Task: estimate the HSE06 result for monoclinic AlHg₂NaF₈ (space group C2/m, monoclinic).
Answer: calculated Eg^dir 4.31 eV, bandgap calculated with spin–orbit coupling (SOC) 4.04 eV and calculated minimum vertical band gap in the presence of SOC 4.21 eV

When AgIn0.5Ga0.5Se2 (alloy, I-42d) is measured, the band gap is 1.4 eV (optical transmission edge).
Q: What does HSE06 give for tetragonal ordered AgIn₀.₅Ga₀.₅Se₂ (space group I4̄, tetragonal)?
A: The calculated Eg^dir is 1.18 eV and the bandgap calculated with spin–orbit coupling (SOC) is 1.14 eV.

Task: estimate the HSE06 result for monoclinic barium hexaselenohypodiphosphate (Ba₂P₂Se₆) (space group P2₁/c, monoclinic).
Answer: calculated Eg^dir 3.23 eV and bandgap calculated with spin–orbit coupling (SOC) 3.11 eV

Task: estimate the HSE06 result for monoclinic HfLa₂Cs₂S₆ (space group C2/m, monoclinic).
Answer: calculated Eg^dir 3.26 eV, bandgap calculated with spin–orbit coupling (SOC) 3.16 eV and calculated minimum vertical band gap in the presence of SOC 3.26 eV

Q: What does r²SCAN+rVV10 give for tetragonal ordered Cs₂Te₀.₅Se₀.₅ (space group P4/mmm, tetragonal)?
A: The calculated Eg^dir is 2.04 eV and the bandgap calculated with spin–orbit coupling (SOC) is 1.93 eV.

Task: estimate the HSE06 result for tetragonal ThCs₂IBr₅ (space group I4mm, tetragonal).
Answer: calculated Eg^dir 4.62 eV, bandgap calculated with spin–orbit coupling (SOC) 4.32 eV and calculated minimum vertical band gap in the presence of SOC 4.32 eV

Task: estimate the HSE06 result for monoclinic Pt₂GeO₆ (space group C2/m, monoclinic).
Answer: calculated Eg^dir 3.62 eV, bandgap calculated with spin–orbit coupling (SOC) 3.29 eV and calculated minimum vertical band gap in the presence of SOC 3.65 eV

Q: What does HSE06 give for Cs2PbPuSe4 (space group P2/m)?
A: The calculated Eg^dir is 0.81 eV.

Task: estimate the r²SCAN+rVV10 result for rhombohedral HfCe₃K₃S₈ (space group R3̄m, rhombohedral).
Answer: calculated Eg^dir 0.55 eV and bandgap calculated with spin–orbit coupling (SOC) 0.51 eV

Q: What does HSE06 give for Nb9MoO25 (space group C2)?
A: The calculated Eg^dir is 0.14 eV.

Task: estimate the HSE06 result for Mg4Se3S (space group Pm-3m).
Answer: calculated Eg^dir 2.80 eV, bandgap calculated with spin–orbit coupling (SOC) 2.68 eV and calculated minimum vertical band gap in the presence of SOC 2.68 eV

Task: estimate the r²SCAN+U result for SrNiF4 (space group Cmc21).
Answer: calculated Eg^dir 5.24 eV

Task: estimate the HSE06 result for full-Heusler BiAuSr₂.
Answer: calculated Eg^dir 0.67 eV, bandgap calculated with spin–orbit coupling (SOC) 0.39 eV and calculated minimum vertical band gap in the presence of SOC 0.39 eV

Q: What does HSE06 give for monoclinic NaICl₃ (space group C2/m, monoclinic)?
A: The calculated Eg^dir is 2.05 eV, the bandgap calculated with spin–orbit coupling (SOC) is 1.83 eV and the calculated minimum vertical band gap in the presence of SOC is 1.96 eV.

Q: What does HSE06 give for monoclinic PdCd₂Cl₈ (space group C2/m, monoclinic)?
A: The calculated Eg^dir is 2.31 eV and the bandgap calculated with spin–orbit coupling (SOC) is 2.24 eV.

Q: What does HSE06 give for rhombohedral NpSm₃K₃S₈ (space group R3̄m, rhombohedral) (remark: 4f levels left out)?
A: The calculated Eg^dir is 3.06 eV.

Q: What does r²SCAN+U give for orthorhombic Ni₅ZrO₁₀B₂ (space group Pmc2₁, orthorhombic)?
A: The calculated Eg^dir is 1.96 eV.

Q: What does r²SCAN+U give for Ac2NiScO6 (space group C2/m)?
A: The calculated Eg^dir is 1.02 eV and the bandgap calculated with spin–orbit coupling (SOC) is 0.80 eV.

Task: estimate the HSE06 result for monoclinic VFe₂Se₄ (space group Cm, monoclinic).
Answer: calculated Eg^dir 0.78 eV

Q: What does HSE06 give for Zn2PaBr8 (space group C2/m)?
A: The calculated Eg^dir is 3.26 eV.

Q: What does HSE06 give for trigonal ordered K₁.₅Na₀.₅FeO₄ (space group P3̄m1, trigonal)?
A: The calculated Eg^dir is 3.45 eV.

Q: What does HSE06 give for triclinic In₂HgTe₂Se₂ (space group P1, triclinic)?
A: The calculated Eg^dir is 1.25 eV, the bandgap calculated with spin–orbit coupling (SOC) is 1.08 eV and the calculated minimum vertical band gap in the presence of SOC is 1.08 eV.

Task: estimate the HSE06 result for triclinic C₉H₁₀NO₁₂Pr (space group P1̄, triclinic) (remark: 4f levels left out).
Answer: calculated Eg^dir 4.59 eV

Q: What does HSE06 give for triclinic C₃₀H₁₈N₆ (space group P1̄, triclinic)?
A: The calculated Eg^dir is 2.85 eV and the bandgap calculated with spin–orbit coupling (SOC) is 2.85 eV.

Task: estimate the HSE06 result for trigonal LuNa₃Br₆ (space group P3̄1c, trigonal).
Answer: calculated Eg^dir 5.83 eV, bandgap calculated with spin–orbit coupling (SOC) 5.65 eV and calculated minimum vertical band gap in the presence of SOC 5.65 eV

In the lab, MgTa2O6 (P42/mnm) shows a band gap of 4.28 eV (absorption edge in optical transmission).
Task: estimate the GW (G₀W₀@r²SCAN) result for MgTa2O6 (space group P42/mnm).
Answer: calculated Eg^dir 4.85 eV, quasiparticle residue at the top of the valence band 0.76, Z(CBM) 0.80, bandgap calculated with spin–orbit coupling (SOC) 4.79 eV and calculated minimum vertical band gap in the presence of SOC 4.85 eV

Q: What does HSE06 give for monoclinic AgNa₅Ge₂S₇ (space group C2/c, monoclinic)?
A: The calculated Eg^dir is 2.94 eV and the bandgap calculated with spin–orbit coupling (SOC) is 2.93 eV.

Q: What does HSE06 give for monoclinic CeBa₂K₃O₆ (space group C2/m, monoclinic)?
A: The calculated Eg^dir is 0.45 eV.

Q: What does HSE06 give for argyrodite-type TaAg₇S₆ (space group Pc, monoclinic)?
A: The calculated Eg^dir is 1.69 eV, the bandgap calculated with spin–orbit coupling (SOC) is 1.68 eV and the calculated minimum vertical band gap in the presence of SOC is 1.69 eV.

Q: What does HSE06 give for orthorhombic Pu₂SrS₄ (space group Cmcm, orthorhombic)?
A: The calculated Eg^dir is 1.74 eV.

In experiments on SiO2 (P42/mnm), the optical gap is 8.75 eV (single crystal, 290 K, optical absorption threshold).
Task: estimate the GW (G₀W₀@r²SCAN) result for SiO2 (space group P6322).
Answer: calculated Eg^dir 9.49 eV, quasiparticle residue at the top of the valence band 0.83 and Z(CBM) 0.89

Q: What does HSE06 give for InVSbF6 (space group P3)?
A: The calculated Eg^dir is 2.85 eV and the bandgap calculated with spin–orbit coupling (SOC) is 2.57 eV.